Measurements on As2Te3 (C2/m) find a volume of 28.35 Å³/atom (300 K, diffraction). According to r2SCAN+rVV10, As2Te3 (space group Pnma) has a V/N of 32 Å^3/atom. At the HSE06+D3 level, AgIn3Sb2Te2 (space group P-4m2) shows a theoretical Eg (direct) of 0.61 eV, a theoretical band-gap energy (incl. SOC) of 0.38 eV, a density of 6.00 g/cm3 and a ΔE vs. competing phases of 20 meV atom⁻¹. According to r2SCAN+rVV10, from the optical spectrum, Ca4MgSn3 (space group I4/mcm, #140) has a free-carrier plasma energy of 1.95 eV. At the derived from Eliashberg theory (on r2SCAN's linear response, with PBEsol's spin-orbit correction) level, HfTa2N (space group P4/nmm, #129) shows a Jd (clean limit) of 19 MA/cm². According to HSE06, AgTiF6 (space group P-1, #2) (remark: the magnetic order is undecided) has a total magnetic moment per atom of 0.0 Bohr magnetons per atom. According to r2SCAN+rVV10, the PbLa2Se4(100) surface (space group I-42d, #122) has an ionization potential (IP) of 5.1 eV. At the r2SCAN+rVV10 level, La3Sb2O (space group Pnma, #62) shows a formation energy per atom of -2.1 eV atom⁻¹. At the HSE06 level, Sr6YRh(BO3)6 (space group R-3, #148) shows a total magnetic moment per atom of 0.0 Bohr magnetons per atom. According to r2SCAN, Ca5Sn3O (space group I4/mcm, #140) has a V/N of 28 Å^3/atom. According to r2SCAN, the (001) surface of Sc5Ga2Bi (space group I4/mcm) has a surface energy per unit area of 0.9 J m⁻². Experimentally, GaAs (F-43m) has a band gap of 1.43 eV (zincblende). According to HSE06, gallium(III) arsenide has a theoretical VBM–CBM gap of 1.3 eV. At the HSE06 level, Ra2PrInTe5 (space group Cmc21, #36) (carriers: both) (remark: without spin-orbit coupling) shows a smallest HSE06 direct gap between the first and second conduction bands near the band edge of 0.47 eV, a minimum vertical separation between the two lowest conduction bands near the CBM (HSE06, up to 5 eV) of 0.47 eV, a smallest principal hole effective mass (HSE06) of 0.31 m_0, a largest eigenvalue of the HSE06 hole effective mass tensor of 1.69 m_0, a hole density-of-states effective mass (HSE06) of 0.83 m_0 and an assured valence-band density of states effective mass at the HSE06 level of 0.83 m_0. According to r2SCAN, the ScTaRu2(211) surface (space group Fm-3m, #225) has a surface energy per unit area of 2.8 J m⁻². According to r2SCAN+U, Li3V5O10 (space group P-1, #2) has a G-modulus of 69 GPa and a tensile modulus of 167 GPa. At the r2SCAN level, BiMg2O4 (space group Fd-3m, #227) shows a G-modulus of 44 GPa and a tensile modulus of 119 GPa. At the r2SCAN level, the zinc silicon phosphide(112) surface (space group P-4m2, #115) shows a surface energy per unit area of 0.9 J m⁻².